Within GGA-PBEsol, GeSiO4 in C2 (+2.4% biaxial strain in the (001) plane, other dimensions held) is found to have a nearest-neighbor distance averaged over all atoms of 1.650 Å, a minimum first-shell coordination distance d_min of Ge of 1.727 Å and a distance from Ge to its farthest first-shell neighbor of 1.745 Å.
Within rSCAN, W₂Mo in #69 (ε_[100] = +3%, uniaxial) is found to have a calculated band gap of 0.00 eV.
Co₃Ni in #194 was studied in r²SCAN, where its density of states within about 0.2 eV of the Fermi energy equals 0.544 states/eV per atom, its spin polarization P close to the Fermi level equals -55.63 % and its maximum site-projected spin moment equals 1.849 Bohr magnetons.
ordered W₀.₅Mo₀.₅NBr in #187 (external pressure of 5 GPa) was studied in PBE+D3(BJ), where its lattice constant a equals 3.001 Å, its lattice constant c equals 10.68 Å, its D_calc equals 9.326 g/cm3, its nearest-neighbor distance averaged over all atoms equals 2.341 Å, its minimum first-shell coordination distance d_min of N equals 2.072 Å and its distance from N to its farthest first-shell neighbor equals 2.273 Å.
MgY₄ScIr₂ in #166 was studied in SevenNet-l3i5 (machine-learned potential), where its E_f equals -0.39 eV/atom.
ZrNiCu in #189 (ε_[11̄00] = -0.75%, uniaxial) was studied in GGA-PBE, where its density of states within about 0.2 eV of the Fermi energy equals 0.757 states/eV per atom, its E_strain equals 0.242 meV/atom and its stress along the uniaxial loading direction (positive for tension) equals -0.693 GPa.
NiAs-type magnesium telluride in #194 was studied in r²SCAN, where its minimum optical phonon frequency ω_min at the Γ point (imaginary modes negative) equals 92.67 1/cm, its ε_∞ (isotropic average) equals 7.585 and its static refractive index n(0) averaged over directions equals 2.754.
Within HSE, AgGaSeTe in #24 is found to have a calculated E_g (direct) of 1.258 eV.
IrCoSi₄ in #123 was studied in SevenNet-l3i5 (machine-learned potential) (remark: doubtful: it relaxed to a cell whose proportions differ from the given one's by over 8%), where its V/N equals 13.9 Å³/atom.
Cd3MgSe3Te in P3m1 (+1.5% uniaxial strain along [11-20]) was studied in PET-MAD-S 1.6 (machine-learned potential), where its V/N equals 30.0 Å³/atom.
PbCdSSe in #156 was studied in HSEsol, where its calculated E_g (direct) equals 2.317 eV.
FeNiS₂ in #227 was studied in LDA, where its V/N equals 12.6 Å³/atom.
Ti₂MoWCN in #44 (+0.5% (001) biaxial strain) was studied in optB88-vdW, where its V/N equals 12.7 Å³/atom.
lanthanum copper oxysulfide in #129 was studied in GGA-PBEsol, where its V/N equals 16.2 Å³/atom. Measurements on LaCuOS (P4/nmm) find a volume of 17.00 Å³/atom (diffraction).
Ga₂AlN₂Sb in #8 was studied in GGA-PBE, where its V/N equals 15.9 Å³/atom.
TiNbO₄ in #31 was studied in GGA-PBEsol, where its distance from O to its farthest first-shell neighbor equals 2.053 Å.
ordered Mo₀.₅W₀.₅Se₂ in #164 was studied in rev-vdW-DF2, where its lattice constant a equals 3.302 Å, its lattice constant c equals 26.19 Å, its D_calc equals 7.998 g/cm3 and its nearest-neighbor distance averaged over all atoms equals 2.540 Å.
Within WC, TaNbP2 in R-3m (on the lattice of TaNbAs2) (remark: doubtful) is found to have an average Fermi velocity of 5.043 10⁵ m/s.
Within SevenNet-l3i5 (machine-learned potential), LaAlSe₃ in #194 is found to have a V/N of 28.2 Å³/atom.
Zn2STe in P63mc (P3m1 order with 50% unlike pairs) was studied in PBEsol+U, where its calculated band gap equals 0.44 eV. Experiment gives ZnS0.5Te0.5 (alloy) a band gap of 2.36 eV.
Within GGA-PBE, TaSiC₂ in #156 (+1.5% (0001) biaxial strain) is found to have an ε_⊥ (normal to the (0001) plane) of -0.886 %.
Fe₅Pt₃ in #229 (fixed Fe₅Co₃ cell) was studied in AM05, where its calculated band gap equals 0.00 eV.
Within GGA-PBEsol, In5AsSb4 in R3m is found to have a D_calc of 5.660 g/cm3, a nearest-neighbor distance averaged over all atoms of 2.764 Å, a lattice constant a of 4.552 Å, a lattice constant c of 55.72 Å and a ⟨d_NN⟩ (In site, 4-fold coordination) of 2.788 Å.
ordered Zr₀.₂₅Ti₀.₇₅N in #65 (ε_[100] = +1%, uniaxial) was studied in r²SCAN, where its density of states within about 0.4 eV of the Fermi energy equals 0.400 states/eV per atom, its E_strain equals 1.245 meV/atom and its stress along the uniaxial loading direction (positive for tension) equals 4.142 GPa.